Calculated properties

Within DFT (r2SCAN), K2AcLaO4 (No. 10) is found to have a computed minimum vertical band gap of 4.019 eV.
BaSrZnF6 (Imm2) was studied in GW (G0W0 from r2SCAN), where its computed minimum vertical band gap equals 8.344 eV.
Within r2SCAN+rVV10, 2H-tin disulfide (No. 164) (-0.8% uniaxial strain parallel to [11-20]) is found to have a computed minimum vertical band gap of 2.214 eV. In experiments on unstrained SnS2 (P-3m1), the smallest direct gap is 2.88 eV (optical measurement).
Within DFT-PBEsol, InGaAl4P2As4 (Cm) is found to have a computed minimum vertical band gap of 1.516 eV.
In5GaN6 (No. 156) was studied in hybrid DFT (HSE06), where its computed minimum vertical band gap equals 0.875 eV.
Ga2AsSb (Cm) (-3% uniaxial strain along [100]) was studied in hybrid DFT (HSE06), where its computed minimum vertical band gap equals 0.810 eV. Experimentally, unstrained GaAs0.5Sb0.5 (alloy, F-43m) has a band gap of 0.81 eV.
Within DFT (LDA), LiTiNO (No. 187) is found to have a computed minimum vertical band gap of 0.634 eV.
Within hybrid DFT (HSE06), ScInAl2N4 (P-4m2) (at 15 GPa) is found to have a computed minimum vertical band gap of 3.612 eV.